DFT-HSE06 gives Cs2CaScI6 (Imm2) a calculated smallest direct band-gap energy E_g,dir of 1.47 eV and a calculated fundamental gap including spin–orbit effects of 1.29 eV. DFT-HSE06 gives orthorhombic BaCuScTe3 (Cmcm, no. 63) a calculated smallest direct band-gap energy E_g,dir of 1.25 eV. DFT-HSE06 gives GePO2F5 (I212121) a calculated smallest direct band-gap energy E_g,dir of 6.83 eV. Measurements on Cd0.6Mg0.4Te (alloy, F-43m) find a band gap of 2.35 eV (film, 5 K). DFT-HSE06 gives rhombohedral Mg2Cd3Te5 (R3m, no. 160) a calculated smallest direct band-gap energy E_g,dir of 1.99 eV. DFT-HSE06 gives tetragonal Rb2PdSe2S4 (P42/m, no. 84) a calculated smallest direct band-gap energy E_g,dir of 2.25 eV. DFT-HSE06 predicts that orthorhombic Mg4CdZnN4 (I212121, no. 24) has a calculated smallest direct band-gap energy E_g,dir of 1.58 eV. DFT-HSE06 gives Sr2BeTeO6 (Fm-3m) a calculated smallest direct band-gap energy E_g,dir of 3.49 eV. DFT-HSE06 gives rhombohedral Li3Mg5PbSb3 (R3m, no. 160) a calculated smallest direct band-gap energy E_g,dir of 1.32 eV. r2SCAN+U gives tetragonal V3O4 (I41md, no. 109) a calculated smallest direct band-gap energy E_g,dir of 0.61 eV. DFT-HSE06 gives triclinic Li3AlS3 (P1, no. 1) a calculated smallest direct band-gap energy E_g,dir of 5.21 eV. DFT-HSE06 gives orthorhombic Mg2ZnN2 (Pnnm, no. 58) a calculated smallest direct band-gap energy E_g,dir of 2.42 eV and a volumetric mass density of 3.63 g/cm^3. DFT-HSE06 gives trigonal Cs2TiI6 (P-3m1, no. 164) a calculated smallest direct band-gap energy E_g,dir of 1.75 eV. Experimentally, PdF2 (phase not stated) has a density of 5.76 g/cm³. DFT-HSE06 gives PdF2 (I41/amd) a calculated smallest direct band-gap energy E_g,dir of 3.64 eV and a volumetric mass density of 5.16 g/cm^3. r2SCAN+U predicts that rhombohedral Cr2Si4O11 (R3, no. 146) has a calculated smallest direct band-gap energy E_g,dir of 3.77 eV. DFT-HSE06 gives monoclinic ThSe3 (P21/m, no. 11) a calculated smallest direct band-gap energy E_g,dir of 2.11 eV. DFT-HSE06 predicts that orthorhombic Y2Bi3O6I3 (Fmm2, no. 42) has a calculated smallest direct band-gap energy E_g,dir of 3.24 eV.